* MgCdSSe in P3m1: r²SCAN volume 25.8 Å³/atom
* zinc-blende ZnS in F-43m, -1% biaxial strain in the (111) plane: PET-MAD-S 1.6 (machine-learned potential) volume 19.3 Å³/atom; vs experiment: unstrained ZnS (F-43m): volume = 19.84 Å³/atom (diffraction)
* Heusler Co₂FeGe, uniaxially strained by +1.6% along [111]: HSE volume 11.8 Å³/atom
* Mg-Y-Pd-Ga compound MgYPdGa in F4̄3m: LDA volume 18.3 Å³/atom
* Rh-Co-Ni compound Rh₂Co₃Ni in C2/m, uniaxially strained by +2% along [001]: GGA-PBEsol volume 11.7 Å³/atom
* Ti2Cr in Cmcm: HISS volume 15.1 Å³/atom
* Pt-Au compound Pt₃Au₂ in P3̄m1: MS0 volume 15.5 Å³/atom
* K3VSe4 in I-43m: r²SCAN volume 31.3 Å³/atom
* zinc manganese phosphide (ZnMnP) in P4/nmm: LDA (remark: doubtful: it relaxed to a cell whose proportions differ from the given one's by over 8%) volume 12.6 Å³/atom
* sodium gallium arsenide (NaGaAs) in C2/m, external pressure of 1.5 GPa: GGA-PBEsol volume 22.1 Å³/atom
* Ni₅SiAs in P4/mmm, uniaxially strained by +1% along [001]: HSE volume 11.5 Å³/atom
* ReSeTe in Pm: rVV10 volume 24.1 Å³/atom
* SnGe₃Si₆ in R3m, +2.4% (0001) biaxial strain: r2SCAN+SOC volume 23.1 Å³/atom
* K2NiF4-type MgRb₂F₄, uniaxially strained by +1% along [100]: r²SCAN volume 16.3 Å³/atom
* rubidium lithium lutetium fluoride (Rb₂LiLuF₆) in Fm3̄m: PET-MAD-S 1.6 (machine-learned potential) volume 15.0 Å³/atom
* sodium mercury telluride (Na₂HgTe₂) in I4/mmm: r²SCAN volume 36.8 Å³/atom
* magnesium zinc oxide (Mg₃ZnO₄) in Cmmm, external pressure of 8 GPa: rigid-ion Morse (force field) volume 9.0 Å³/atom
* Hg₂LiBSe₄ in I4̄: HSE volume 23.0 Å³/atom
* RbLiSnCl6 in P312: OFR2 volume 28.9 Å³/atom
* Nb-W-Mo compound Nb₂WMo in P4/mmm: MACE-MPA-0 (machine-learned potential) volume 17.0 Å³/atom
* iridium nickel silicide (Ir₃NiSi₂) in P4̄m2: HSEsol volume 13.8 Å³/atom
* titanium platinum tin silicide (Ti₃Pt₃SnSi₂) in Imm2: BEEF-vdW volume 18.2 Å³/atom
* Hf2TiSiO8 in I-4m2, at 3 GPa: r²SCAN volume 11.3 Å³/atom
* Ag₅BrI₄ in I4/mmm: optB88-vdW volume 27.9 Å³/atom